Crystal  Symmetry  System  Theory  Remark  Result  lab value
Ba2(BO3)(NO3)  Pmmn  compare: mixture  RPBE  -  GGA-RPBE atomic volume 15.89 Å³/atom; energy of formation E_f at the RPBE level -1.815 eV per atom  -
MgS2O7  C2  -  DD-r2SCANH  -  calculated energy gap 11.02 eV  -
TlI  Fm-3m  -  DFT-PBE  -  calculated energy gap 2.21 eV  TlI (Cmcm): band gap 2.8 eV
La3MnSi6  Cmcm  -  DFT (r2SCAN)  -  total magnetic moment per atom 0.00 μ_B/atom  -
CaMnCo4  Cmmm  -  DFT (r2SCAN)  -  highest magnetic moment on any atom 3.72 Bohr magnetons; saturation magnetisation μ_0M_s 1.40 T; abs(P(EF)) 45 %; FM stabilisation energy against the most favourable competing order 108 meV per magnetic atom  -
bismuth metasilicate (Bi2SiO5)  Cmc2_1  -  DFT-PBE  -  ΔEf -1.82 eV per atom  -
potassium calcium bromide (KCaBr3)  Pm-3m  -  derived from G0W0 with the Bethe-Salpeter equation (from r2SCAN)  -  calculated absolute difference between the optical band gap and 5.2 eV 0.83 eV  -
BaCu2Se2  I4/mmm  -  r2SCANh  -  cell volume per atom 21.6 Å³/atom  volume 21.52 Å³/atom (diffraction)
CsAgCl3  I4/mmm  -  r2SCAN+rVV10  -  cell volume per atom 26.9 Å³/atom  volume 28.23 Å³/atom (diffraction)
RbZn3ScS5  R3m  -  HSEsol  -  calculated energy gap 2.73 eV  -
LiNdSb2  P4/nmm  -  DFT-PBE  4f moments left out  total magnetic moment per atom 0.00 μ_B/atom  -
TlCu2O4  C2/c  -  DFT (r2SCAN)  -  total magnetic moment per atom 0.00 μ_B/atom  -